compound, space group, case, experimental value, method, remark, result
diamond cubic Si, Fd-3m, -, "smallest direct gap 3.29 eV (single crystal, 300 K, low-field Schottky-barrier electroreflectance)", GLLB-SC, -, computed smallest direct gap 3.052 eV
GeC, P63/mmc, -, -, rev-vdW-DF2, -, volume 16.2 Å³ per atom
Mo₃TaCN₃, P3m1, -, -, DFT (PBE), -, density of states within about 0.4 eV of the Fermi level 0.344 states/eV per atom
Ga₂InScO₆(10-10) slab, P-3m1, t_film = 5.7 Å, -, DFT (PBEsol), -, electron affinity 4.58 eV
WTa, -, "thin (100)-oriented layer, around 11 angstroms thick, outermost tungsten swapped out for niobium", -, rev-vdW-DF2, -, density of states within about 0.2 eV of the Fermi level 1.153 states/eV per atom
TaC, -, "thin (11-20)-oriented layer, around 11 angstroms thick, outermost carbon swapped out for germanium", -, DFT-LDA, -, work function 5.00 eV
AlGa₃N₄(010) slab, Cm, t_film = 4.8 Å, -, DFT (PBE), -, surface energy 1.86 J/m²
CoMgF₄(010) slab, Cmmm, t_film = 6.6 Å, -, CHGNet 0.3.0 (machine-learned potential), -, surface energy 0.41 J/m²
Ag(110) slab, Fm-3m, t_film = 8.8 Å, Ag (Fm-3m): mean surface energy 1.14 J/m², PET-OMAD-S (machine-learned potential), -, surface energy 1.23 J/m²
Zn₃S₂Se(11-20) slab, R3m, t_film = 7.7 Å, -, DFT (PBEsol), -, ionization potential 6.00 eV
Heusler SnFe₂Ti(110) slab, -, t_film = 4.2 Å, -, r2SCAN meta-GGA, doubtful: it includes the strain energy of another functional's geometry, surface energy 1.51 J/m²
IrTe2, Pa-3, "(001) surface, 13.1 Å film", "IrTe2 (P-3m1): work function 5.3 eV (single crystal, (001) face, 298 K, photoemission secondary-electron edge)", DFT (PBE), -, work function 4.51 eV